AlBN2 (#156), at 4 GPa; GGA-PBE; directional harmonic mean hole mass ⟨1/mh*⟩⁻¹ 0.833 m_e
Dy6Ni2Sn (#71); GGA-PBE; ΔEf -0.41 eV/atom
zinc-blende SiGe, -2% strain applied along the [111] axis; GW (G0W0@PBE); calculated VBM–CBM gap 0.84 eV [measured: Si0.5Ge0.5 (alloy, amorphous): optical gap = 1.43 eV (film, hydrogenated a-Si,Ge:H, about 50 at.% Ge, magnetron sputtered, Tauc plot)]
Mg2ZnO3 (C2/m), +1.5% biaxial strain in the (001) plane; GGA-PBE; lattice constant a 13.37 Å; cell parameter along the b axis 3.076 Å; unit-cell parameter c 6.005 Å; mass density 4.480 g/cm^3; mean NN distance 2.141 Å; shortest O–X distance (X in the first shell) 2.123 Å
CdI2-type hafnium disulphide; PBE+D3(BJ) (remark: without LO-TO splitting); highest optical phonon frequency at Γ 333 cm⁻¹ [measured: highest zone-centre phonon = 337.4 cm⁻¹ (1T, single crystal, 300 K, Raman scattering)]
CsVMo2O8 (P-3m1); PET-OMat-S (machine-learned potential); mean atomic volume 20.1 Å3/atom [measured: volume = 18.45 Å³/atom (diffraction)]
NiAs-type manganese(II) selenide (#194), -1% strain applied along the [1-100] axis; GGA-PBE; magnetic moment 0.00 μ_B/atom
Te2Ta2S9 (#43); MACE-MPA-0+D3(BJ) (machine-learned potential); lowest zone-center optical phonon frequency (negative if imaginary) 20.03 cm⁻¹
B2 PdIn, -0.5% strain applied along the [001] axis; GGA-PBEsol; mean atomic volume 17.1 Å3/atom
Sr2HfSnO6 (#12); AM05; me* 0.39 m_e
WMoO6 (#11); rev-vdW-DF2; me* 0.51 m_e
BaReH9 (barium nonahydridorhenate) (#194); GGA-PBE; mass density 4.766 g/cm^3; mean NN distance 1.797 Å; lattice constant a 5.256 Å; unit-cell parameter c 9.688 Å; mean Ba-site bond distance (CN = 18) 2.866 Å [measured: density = 4.86 g/cm³, a = 5.287, c = 9.323 Å (powder, X-ray diffraction)]